Computed values

| crystal | symmetry | system | theory | remark | ionization potential (IP) [eV] | measured |
|---|---|---|---|---|---|---|
| TiGe2O6 | C2, no. 5 | (001)-oriented surface, 11.6 Å film | RPBE | - | 8.2 | - |
| Li3AlGa2S3Se3 | Cm, no. 8 | (010)-oriented surface, 11.0 Å film | r2SCAN | - | 6.0 | - |
| Ca2SnO4 | Pbam | (010) surface, 9.7 Å film | PBE | - | 5.1 | - |
| rock-salt BaO | Fm-3m | (001) surface, 5.5 Å film | PBEsol | - | 3.0 | BaO (Fm-3m): ionisation energy 5 eV (photoemission threshold) |
| 4H-SnS2 | - | sheet, 2 layers | SCAN | - | 7.0 | SnS2 (P-3m1): ionisation energy 6.44 eV (single crystal, 300 K, slight surface contamination, possible band bending, XPS) |
| HfSnMoS6 | - | Sn-site Ga in a sheet, 1 in 4 | r2SCAN | doubtful | 5.8 | - |
| TiS2 | - | sheet | HSE06 | - | 7.4 | - |
| Li2SbNbO6 | R-3, no. 148 | (11-20)-oriented surface, 10.4 Å film | HSE06@PBE | - | 8.5 | - |
| AlSb | F-43m | (110) surface, 13.1 Å film | RPBE+D3 | - | 4.8 | ionisation energy 5.22 eV ((110) face) |
| ZrO2 | P42/nmc | (100) surface, 5.4 Å film | r2SCAN | - | 5.2 | - |
| Li3Bi | P63/mmc | (0001) surface, 4.2 Å film | HSE06 | - | 3.3 | Li3Bi (Fm-3m): ionisation energy 3.6 eV (photoemissive threshold) |
| ordered Ge0.5Si0.5O2 | I41md, no. 109 | (110)-oriented surface, 8.6 Å film | LDA | - | 8.8 | - |
| InGaAsSb | R3m, no. 160 | (11-20)-oriented surface, 6.6 Å film | PBE | - | 4.8 | - |
| CdZnS2 | P3m1 | (11-20) surface, 5.9 Å film | PBEsol | - | 6.1 | - |
| ilmenite-type NaNbO3 | - | (10-11)-oriented surface, 8.9 Å film | r2SCAN | - | 6.7 | - |
| ordered Ga0.75Al0.25As | Cm, no. 8 | (010)-oriented surface, 6.1 Å film | SCAN | - | 5.6 | - |
| zinc blende Si0.5Ge0.5 | - | (110)-oriented surface, 11.9 Å film, hydrogen-capped | LDA | - | 4.3 | - |
| Al3P2As | P3m1, no. 156 | (11-20)-oriented surface, 9.9 Å film | r2SCAN | - | 5.8 | - |
| ordered Sc0.5Ga0.5N | P3m1, no. 156 | (11-20)-oriented surface, 10.1 Å film | PBEsol | - | 4.4 | - |
| InSb | - | (110) film, about 9 Å thick, with As for the outermost Sb | PBE | - | 4.7 | - |
| wurtzite InP | P63mc | (10-10) surface, 14.6 Å film | HSE06@PBE | - | 5.5 | InP (F-43m): ionisation energy 5.7 eV (photoemission threshold) |
| GaAl2P2As | Imm2, no. 44 | (010)-oriented surface, 11.8 Å film | PBE | - | 5.3 | - |
| LiBeP | P4/nmm, no. 129 | (100)-oriented surface, 9.0 Å film | PBE | - | 4.4 | - |
| BiSbSTe2 | Pm, no. 6 | (010)-oriented surface, 6.3 Å film | LDA | - | 5.0 | - |